tetragonal CrCoPt6 in P4mm, no. 99, -2% biaxial strain in the (001) plane
functional: PET-OMat-S (machine-learned potential)
volume per atom: 14.5 Å³ per atom

orthorhombic Ca2Pd2Zn in Immm, no. 71, +5.4% shear strain between [010] and [100]
functional: r2SCAN
mean nearest-neighbour distance: 2.724 Å
shortest Ca–neighbor distance in the first coordination shell: 3.006 Å
first-shell Ca bond distance (max.): 3.766 Å

rhombohedral Ba2SrCu3As3 in R32, no. 155
functional: r2SCAN
unit-cell edge length a: 7.412 Å
c: 27.43 Å
volumetric mass density: 5.936 g/cm^3
mean nearest-neighbour distance: 2.746 Å
shortest As–neighbor distance in the first coordination shell: 2.442 Å
first-shell As bond distance (max.): 2.486 Å

tetragonal Li2CN2 in I4/mmm, no. 139
functional: PET-OMat-S (machine-learned potential)
volume per atom: 11.9 Å³ per atom
lab value: volume 11.78 Å³/atom (diffraction)

triclinic C7H16F3NO3S in P-1, no. 2
functional: rVV10
calculated E_gap: 5.81 eV

rhombohedral Cd3S2Se in R3m, no. 160
functional: HSE06
calculated lowest direct bandgap: 1.711 eV

rhombohedral CoPtCu5 in R3m, no. 160
functional: TM
magnetic moment: 0.24 μB/atom

SnPt3S8 in C2/m
functional: r²SCAN+rVV10
unit-cell edge length a: 22.46 Å
b lattice parameter: 3.578 Å
c: 6.189 Å
volumetric mass density: 6.663 g/cm^3
mean nearest-neighbour distance: 2.407 Å
cell angle beta (conventional cell): 105.8 deg